First-principles data

| formula | space group | system | functional | result | measured |
|---|---|---|---|---|---|
| CuAu-type In0.5Ga0.5As | - | - | PBEsol | lattice parameter a 4.148 Å; lattice parameter c 5.903 Å; crystal density 5.467 g/cc; avg. NN distance r_NN 2.513 Å; shortest bond length from As to its first coordination sphere 2.480 Å; maximum first-shell bond length around arsenic 2.615 Å | - |
| cubic perovskite cesium cadmium fluoride | Pm-3m, #221 | - | PBE | lattice parameter a 4.559 Å; crystal density 5.299 g/cc; avg. NN distance r_NN 2.468 Å; shortest bond length from F to its first coordination sphere 2.279 Å; maximum first-shell bond length around fluorine 2.279 Å | a = 4.465 Å (295 K, X-ray diffraction), density 5.639 g/cm³ (perovskite (cubic), 298 K, X-ray) |
| AlB2As3 | P3m1 | -0.8% biaxial strain in the (0001) plane | rVV10 | lattice parameter a 3.382 Å; lattice parameter c 21.34 Å; crystal density 4.295 g/cc; avg. NN distance r_NN 2.204 Å; shortest bond length from Al to its first coordination sphere 2.523 Å; maximum first-shell bond length around aluminum 2.691 Å | - |
| PdSn4 | Ccce, #68 | -1% uniaxial strain along [001] | r2SCAN | lattice parameter a 6.481 Å; lattice constant b 11.66 Å; lattice parameter c 6.383 Å; crystal density 8.007 g/cc; avg. NN distance r_NN 2.804 Å; shortest bond length from Sn to its first coordination sphere 2.804 Å | PdSn4 (Ccce): a = 6.442, b = 11.445, c = 6.389 Å (on the paper's own axes) |
| Mg4H2O5 | P-3m1 | - | PBE+D3(BJ) | lattice parameter a 3.029 Å; lattice parameter c 11.92 Å; crystal density 3.143 g/cc; avg. NN distance r_NN 1.694 Å; shortest bond length from Mg to its first coordination sphere 2.047 Å; maximum first-shell bond length around magnesium 2.131 Å | - |
| Cd4ZnSeS4 | Cm, #8 | -1.2% uniaxial strain along [010] | PBEsol | lattice parameter a 13.54 Å; lattice constant b 4.018 Å; lattice parameter c 10.05 Å; crystal density 5.013 g/cc; avg. NN distance r_NN 2.451 Å; shortest bond length from Se to its first coordination sphere 2.600 Å | - |
| T-lanthanum cuprate | I4/mmm, #139 | - | PBE | lattice parameter a 3.820 Å; lattice parameter c 13.17 Å; crystal density 7.006 g/cc; avg. NN distance r_NN 2.139 Å; shortest bond length from Cu to its first coordination sphere 1.910 Å; maximum first-shell bond length around copper 1.910 Å | a = 3.778, c = 13.093 Å (tetragonal K2NiF4 type); La2CuO4 (Cmce): density 7.03 g/cm³ (single crystal, annealed in N2) |
| Y6ScAlN8 | P2/m | +1.5% uniaxial strain along [100] | PBEsol | lattice parameter a 5.902 Å; lattice constant b 3.326 Å; lattice parameter c 11.00 Å; crystal density 5.597 g/cc; avg. NN distance r_NN 2.333 Å; shortest bond length from Sc to its first coordination sphere 2.269 Å | - |
| La4S5O | Cm | - | PBE | lattice parameter a 17.10 Å; lattice constant b 4.284 Å; lattice parameter c 7.790 Å; crystal density 4.719 g/cc; avg. NN distance r_NN 2.682 Å; β (conventional cell) 115.5 ° | - |
| zirconium nitride (ZrN) | P6_3/mmc, #194 | - | PBE | lattice parameter a 3.194 Å; lattice parameter c 5.495 Å; crystal density 7.199 g/cc; avg. NN distance r_NN 2.299 Å; shortest bond length from Zr to its first coordination sphere 2.299 Å; maximum first-shell bond length around zirconium 2.299 Å | ZrN (Fm-3m): density 7.32 g/cm³ (theoretical density) |
| ordered Hf0.5Zr0.5O2 | Pc, #7 | -4.5% biaxial strain in the (001) plane | PBEsol | lattice parameter a 4.801 Å; lattice constant b 4.995 Å; lattice parameter c 5.219 Å; crystal density 8.856 g/cc; avg. NN distance r_NN 2.022 Å; shortest bond length from Hf to its first coordination sphere 1.984 Å | - |
| BaSi2 | P6/mmm | - | r2SCAN | lattice parameter a 4.114 Å; lattice parameter c 5.117 Å; crystal density 4.285 g/cc; avg. NN distance r_NN 2.747 Å | a = 4.39, c = 4.83 Å (diffraction); BaSi2 (orthorhombic BaSi2 type, Pnma): density 3.54 g/cm³ |
| cadmium tin phosphide (CdSnP2) | P3m1, #156 | +0.5% uniaxial strain along [11-20] | PBEsol | lattice parameter a 4.147 Å; lattice parameter c 6.791 Å; crystal density 4.794 g/cc; avg. NN distance r_NN 2.502 Å; shortest bond length from Cd to its first coordination sphere 2.485 Å; maximum first-shell bond length around cadmium 2.633 Å | unstrained CdSnP2 (chalcopyrite, I-42d): density 4.86 g/cm³ (from lattice constants) |
| MoOS | F-43m, #216 | - | PBE | lattice parameter a 5.527 Å; crystal density 5.664 g/cc; avg. NN distance r_NN 2.393 Å; shortest bond length from Mo to its first coordination sphere 2.393 Å; maximum first-shell bond length around molybdenum 2.393 Å | - |
| Mg3F2Br4 | I4/mmm, #139 | -1.2% biaxial strain in the (001) plane | PBEsol | lattice parameter a 7.631 Å; lattice parameter c 7.581 Å; crystal density 3.239 g/cc; avg. NN distance r_NN 2.258 Å; shortest bond length from F to its first coordination sphere 1.895 Å; maximum first-shell bond length around fluorine 1.895 Å | - |
| W2MoSi6 | Immm | - | PBE | lattice parameter a 3.228 Å; lattice constant b 7.877 Å; lattice parameter c 9.685 Å; crystal density 8.526 g/cc; avg. NN distance r_NN 2.612 Å | - |
| TlAlSe2 | I4/mcm, #140 | - | PBEsol | lattice parameter a 7.990 Å; lattice parameter c 6.330 Å; crystal density 6.399 g/cc; avg. NN distance r_NN 2.609 Å; shortest bond length from Se to its first coordination sphere 2.423 Å; maximum first-shell bond length around selenium 2.423 Å | a = 8.131, c = 6.325 Å |
| LiSrTiH6 | F-43m | -3% uniaxial strain along [111] | PBEsol | lattice parameter a 7.560 Å; crystal density 2.285 g/cc; avg. NN distance r_NN 1.933 Å; shortest bond length from Li to its first coordination sphere 1.886 Å; maximum first-shell bond length around lithium 1.991 Å; average lateral strain 1.183 % | - |
| AgCuPdSn | Pm, #6 | +1.2% biaxial strain in the (100) plane | r2SCAN | lattice parameter a 4.955 Å; lattice constant b 4.574 Å; lattice parameter c 5.807 Å; crystal density 10.00 g/cc; avg. NN distance r_NN 2.766 Å; shortest bond length from Cu to its first coordination sphere 2.749 Å | - |
| LaYSc2O6 | P3m1, #156 | - | PBEsol | lattice parameter a 3.599 Å; lattice parameter c 11.36 Å; crystal density 5.390 g/cc; avg. NN distance r_NN 2.201 Å | - |
| Hf2Zr7Co2As4 | P4/mbm, #127 | - | PBE | lattice parameter a 12.32 Å; lattice parameter c 3.709 Å | - |
| SrPbSn2O6 | I-42m, #121 | - | PBEsol | lattice parameter a 5.681 Å; lattice parameter c 8.283 Å; crystal density 7.805 g/cc; avg. NN distance r_NN 2.168 Å | - |
| K2TaNbO6 | P4/mmm, #123 | at 10 GPa | PBE | lattice parameter a 3.962 Å; lattice parameter c 7.923 Å; crystal density 5.983 g/cc; avg. NN distance r_NN 2.142 Å; shortest bond length from K to its first coordination sphere 2.794 Å; maximum first-shell bond length around potassium 2.809 Å | - |
| AuAg3 | Pmmn, #59 | +2.4% uniaxial strain along [010] | PBEsol | lattice parameter a 2.832 Å; lattice constant b 9.658 Å; lattice parameter c 4.937 Å; crystal density 12.80 g/cc; avg. NN distance r_NN 2.832 Å; shortest bond length from Ag to its first coordination sphere 2.832 Å | - |